Simulation summary

Calculations on hexagonal-diamond Ge (P63/mmc) (+2% uniaxial strain along [1-100]) with PBEsol (remark: without LO-TO splitting) yield an ω_max(Γ) of 284 cm⁻¹. As measured, unstrained Ge (4-layer polytype, P63/mmc) has a highest zone-centre phonon of 299 cm⁻¹ (powder, Raman).
With PBEsol, we obtain for Sn4PbSi3 (R3m, no. 160) an atomic volume of 29.5 Å³/atom.
Calculations on AgIn2AsSe2 (I-4m2, no. 119) with r2SCAN yield an atomic volume of 28.2 Å³/atom.
Calculations on Ba2C3 (Pnnm, no. 58) with PBEsol (remark: without LO-TO splitting) yield an ω_max(Γ) of 1676 cm⁻¹.
Calculations on ScAu2Zn (Fm-3m, no. 225) with HISS yield an atomic volume of 17.5 Å³/atom.
Calculations on CdZn2Se2Te (P3m1, no. 156) with PET-OMAD-S (machine-learned potential) yield an arithmetic mean of the Voigt and Reuss shear moduli of 20.27 GPa, an aggregate Young's modulus Y (VRH) of 53.69 GPa, a second-order elastic constant C11 of 77.20 GPa, a second-order elastic constant C12 of 36.00 GPa, a second-order elastic constant C13 of 33.18 GPa and a second-order elastic constant C33 of 102.6 GPa.
With r2SCAN+rVV10, we obtain for HfIrCu (Cmcm, no. 63) (-0.75% biaxial strain in the (010) plane) a near-Fermi-level density of states (DOS, window half-width ≈ 0.2 eV) of 0.529 states/eV per atom, an E_strained − E_unstrained of 1.579 meV per atom and a half-trace of the in-plane stress tensor (compression negative) of -2.238 GPa.
With PET-OMat-S (machine-learned potential), we obtain for W2RuNi (Pmm2, no. 25) (-1% uniaxial strain along [001]) an atomic volume of 14.2 Å³/atom.
Calculations on Mg2Si (P4/nmm) with r2SCAN yield a near-Fermi-level density of states (DOS, window half-width ≈ 0.2 eV) of 0.257 states/eV per atom.
Calculations on OsGa3 (P42/mnm, no. 136) with HSE06 yield a computed Eg (direct) of 1.486 eV.
With r2SCAN, we obtain for YScIn2N4 (Pmm2, no. 25) (-3% uniaxial strain along [001]) an E_strained − E_unstrained of 11.58 meV per atom and a uniaxial stress σ (positive in tension) of -9.617 GPa.
With rVV10, we obtain for TaZn2 (Immm) (on the lattice of TaPd2) a near-Fermi-level density of states (DOS, window half-width ≈ 0.2 eV) of 0.983 states/eV per atom and a mean Fermi velocity ⟨vF⟩ of 3.184 10⁵ m/s.
Calculations on LuZnPO (R-3m) with PBEsol yield a bulk modulus B of 114 GPa.
With MACE-MPA-0 (machine-learned potential), we obtain for Zr4N3O (Cmmm, no. 65) an arithmetic mean of the Voigt and Reuss shear moduli of 101.5 GPa, an aggregate Young's modulus Y (VRH) of 266.0 GPa, a ν (Hill average) of 0.311, a polycrystalline P-wave velocity of 7.234 km/s, a transverse wave speed cT in a polycrystalline solid of 3.788 km/s and an elastic-constant Debye temperature TD of 544.8 K.
Calculations on La2AsBi (R-3m, no. 166) with PBEsol yield an enthalpy of formation of -1.28 eV atom⁻¹.
Calculations on Zr2PtS4Se2 (C2/m, no. 12) with HSE06+D3(BJ) (remark: doubtful) yield a conduction-band effective mass of 0.40 m_0.